DFT results

cadmium(II) chloride [C2/m], Zn_Cd center, 1 out of 12 | HSE06@PBE | calculated largest E_g near the Fermi energy: 4.789 eV | calculated electronic gap between occupied and empty levels: 4.789 eV [expt.: undoped CdCl2 (R-3m): band gap = 6.4 eV (single crystal, near-normal-incidence reflectance)]
W2S3Se [P3m1] | B3LYP | calculated largest E_g near the Fermi energy: 1.896 eV | calculated electronic gap between occupied and empty levels: 1.896 eV
potassium tetrachloropalladate [P4/mmm] | PBEsol | calculated largest E_g near the Fermi energy: 1.899 eV | calculated electronic gap between occupied and empty levels: 1.500 eV [expt.: optical gap = 1.83 eV (single crystal, 8 K, optical absorption)]
AlBNP [P-6m2], Ti_Al center, +1.5% biaxial strain in the (0001) plane (indexed on the ordered cell), 12.5% Ti doping | HSEsol (remark: doubtful: the moment doesn't fit the electron count, so bands are partly filled on this k-mesh) | calculated largest E_g near the Fermi energy: 1.099 eV | calculated electronic gap between occupied and empty levels: 0.000 eV | total spin magnetic moment of the cell: 0.506 μ_B | largest atomic spin magnetic moment: 0.034 μ_B
CdCaO2 [P-4m2] | LDA | calculated largest E_g near the Fermi energy: 1.363 eV | calculated electronic gap between occupied and empty levels: 1.363 eV [expt.: Cd0.5Ca0.5O (alloy, Fm-3m): optical gap = 2.83 eV]
Ge3SiO8 [C2], Bi_Ge center (site 2 of 2), 16.7% Bi doping | HSE06@PBE | calculated largest E_g near the Fermi energy: 3.158 eV | calculated electronic gap between occupied and empty levels: 1.558 eV | total spin magnetic moment of the cell: 1 μ_B | largest atomic spin magnetic moment: 0.185 μ_B
MgCd2ZnS2O2 [Amm2] | AM05+U | calculated largest E_g near the Fermi energy: 1.233 eV | calculated electronic gap between occupied and empty levels: 1.233 eV
In2SeS [Pm] | r2SCAN+D3(BJ) | calculated largest E_g near the Fermi energy: 1.043 eV | calculated electronic gap between occupied and empty levels: 1.043 eV
gallium niobate [Pmc2_1] | PBE0@PBE | calculated largest E_g near the Fermi energy: 5.067 eV | calculated electronic gap between occupied and empty levels: 5.067 eV
SnGeSiN4 [P21/m], neutral Si-on-Ge antisite, 28-atom cell | r²SCAN | calculated largest E_g near the Fermi energy: 2.392 eV | calculated electronic gap between occupied and empty levels: 2.392 eV
PZT 50/50 [P4mm], N_O center (next to 1 Ti and 1 Zr), 16.7% N doping | SCAN | calculated largest E_g near the Fermi energy: 1.224 eV | calculated electronic gap between occupied and empty levels: 0.000 eV
Y2Sc2InN5 [R3m] | HSEsol | calculated largest E_g near the Fermi energy: 1.483 eV | calculated electronic gap between occupied and empty levels: 1.483 eV
HfZr3O8 [Pmm2], neutral Zr vacancy (site 1 of 2), 24-atom cell | PBE | calculated largest E_g near the Fermi energy: 3.683 eV | calculated electronic gap between occupied and empty levels: 0.000 eV
Ca8SCl15 [Cm], close pair | HSE06+D3(BJ) | calculated largest E_g near the Fermi energy: 4.046 eV | calculated electronic gap between occupied and empty levels: 4.046 eV
WMoSe4 [P-6m2] | HSEsol | calculated largest E_g near the Fermi energy: 1.367 eV | calculated electronic gap between occupied and empty levels: 1.367 eV [expt.: Mo0.5W0.5Se2 (monolayer, P63/mmc): optical gap = 1.65 eV (monolayer, 12 K, photoluminescence)]
HfO2 [P42/nmc], Zr substituting for Hf, 1 in 8 | HSE06@PBE | calculated largest E_g near the Fermi energy: 6.460 eV | calculated electronic gap between occupied and empty levels: 6.460 eV [expt.: HfO2 (phase not stated): band gap = 6.0 eV (gate dielectric)]
Al4TeSeS2 [P3m1] | LDA | calculated largest E_g near the Fermi energy: 0.302 eV | calculated electronic gap between occupied and empty levels: 0.302 eV
KLiTa2O6 [R3], O_i× center, 30-site supercell | PBEsol | calculated largest E_g near the Fermi energy: 2.243 eV | calculated electronic gap between occupied and empty levels: 2.243 eV
Y2TaNbO8 [C2], F_O center (site 4 of 4), 1 out of 16 | HSE06@PBE | calculated largest E_g near the Fermi energy: 4.168 eV | calculated electronic gap between occupied and empty levels: 1.211 eV | total spin magnetic moment of the cell: 1 μ_B | largest atomic spin magnetic moment: 0.489 μ_B
corundum-type In2O3 [R-3c], Zr substituting for In, 1 in 12 | PBEsol | calculated largest E_g near the Fermi energy: 1.145 eV | calculated electronic gap between occupied and empty levels: 0.000 eV [expt.: undoped In2O3 (corundum type, R-3c): band gap = 3.0 eV (approximate)]
GeSi3O8 [Cmmm] | B3LYP | calculated largest E_g near the Fermi energy: 6.044 eV | calculated electronic gap between occupied and empty levels: 6.044 eV
hexagonal zinc telluride [P6_3mc], Mg_Zn center, +0.8% biaxial strain in the (0001) plane, 1/18 doping | HSE03 | calculated largest E_g near the Fermi energy: 1.851 eV | calculated electronic gap between occupied and empty levels: 1.851 eV [expt.: ZnTe (P63mc): band gap = 2.3 eV (nanostructure, micro-photoluminescence of single nanowires at room temperature)]
Sc2CSe [R3m], V_Sc× center (3-fold site), 28-site supercell | PBE (remark: doubtful: the moment doesn't fit the electron count, so bands are partly filled on this k-mesh) | calculated largest E_g near the Fermi energy: 0.577 eV | calculated electronic gap between occupied and empty levels: 0.000 eV
baddeleyite titania, Nb_Ti center, 25% Nb doping | PBEsol (remark: doubtful: the moment doesn't fit the electron count, so bands are partly filled on this k-mesh) | calculated largest E_g near the Fermi energy: 2.297 eV | calculated electronic gap between occupied and empty levels: 0.000 eV [expt.: undoped TiO2 (anatase, I41/amd): band gap = 3.3 eV (powder, UV-vis diffuse reflectance)]